Q: What does optB88-vdW give for KNbCl6 in I-4m2 (remark: doubtful)?
A: The electron effective mass is 1.57 electron masses.

Q: What does PBEsol give for Mn3Co3Pt2 in P4mm (remark: not the ground state)?
A: The density of states within about 0.2 eV of the Fermi level is 0.986 states/eV per atom, the spin polarisation near the Fermi level is -31.69 % and the largest spin moment on one atom is 3.436 μB.

Q: What does PET-OMat-S (machine-learned potential) give for Ni in I4/mmm?
A: The volume is 11 Å³ per atom.
In the lab, Ni (Fm-3m) shows a volume of 10.94 Å³/atom (293 K, diffraction).

Q: What does MACE-MPA-0 (machine-learned potential) give for Na3AlCSe in Ima2?
A: The formation energy is -0.2 eV per atom.

Task: estimate the HSE06@PBE result for CaPbHf2O6 in P4/mmm.
Answer: computed smallest direct gap 4.456 eV

Q: What does MACE-MPA-0 (machine-learned potential) give for TaN in P-62m (-1.6% [0001] uniaxial strain)?
A: The volume is 11 Å³ per atom.
Experiment gives unstrained TaN (P-62m) a volume of 11.34 Å³/atom (diffraction).

Task: estimate the PBEsol result for CuPt-ordered GaAlAs2 in R3m (at 1.5 GPa) (remark: without LO-TO splitting).
Answer: highest zone-center phonon 367 cm⁻¹

Q: What does LDA give for Ga2AlNAs2 in P3m1?
A: The density of states within about 0.2 eV of the Fermi level is 0.070 states/eV per atom, the shear modulus (Hill average) is 41.86 GPa, the Young's modulus (Hill average) is 109.1 GPa, the elastic constant C11 is 142.3 GPa, the elastic constant C12 is 72.01 GPa and the elastic constant C13 is 51.25 GPa.

Q: What does r2SCAN give for beta-Zr2N2S (shear strain of +2.25% between the [1-100] and [11-20] directions)?
A: The hole mass (harmonic mean over directions) is 0.481 m_e, the energy relative to the unstrained cell is 1.514 meV/atom and the shear stress is 1.481 GPa.

Q: What does LDA give for Co3PtSi8 in Pmmm?
A: The volume is 13 Å³ per atom.

Task: estimate the SCAN result for ZrGa2-type TiAl2 (shear strain of +3.6% between the [010] and [100] directions).
Answer: density of states within about 0.2 eV of the Fermi level 0.397 states/eV per atom

Q: What does PBE give for ZnFeO2 in P4/mmm?
A: The magnetic moment is 0.8 μB per atom.

Task: estimate the MACE-MPA-0+D3(BJ) (machine-learned potential) result for SiO2 in P6222 (+3% biaxial strain in the (0001) plane, other dimensions held).
Answer: energy relative to the unstrained cell 21.92 meV/atom and mean in-plane stress, positive in tension 8.072 GPa

Task: estimate the r2SCAN result for α-Zr in P63/mmc.
Answer: lattice constant a 3.241 Å, lattice constant c 5.166 Å, density 6.445 g/cm³ and mean distance to the nearest neighbour 3.190 Å
Experiment gives it a = 3.23, c = 5.13 Å (hexagonal) and a density of 6.49 g/cm³ (hcp, 298 K).

Task: estimate the PET-MAD-S 1.6 (machine-learned potential) result for NbMo3N4 in C2/m (-1% equibiaxial strain in (010)).
Answer: energy relative to the unstrained cell 3.366 meV/atom and mean in-plane stress, positive in tension -5.305 GPa

Q: What does PBEsol give for AuPdSn2 in P-3m1?
A: The density is 10.73 g/cm³, the mean distance to the nearest neighbour is 2.749 Å, the lattice constant a is 4.165 Å, the lattice constant c is 5.569 Å and the mean distance from the Pd site to its 8 nearest neighbours is 2.749 Å.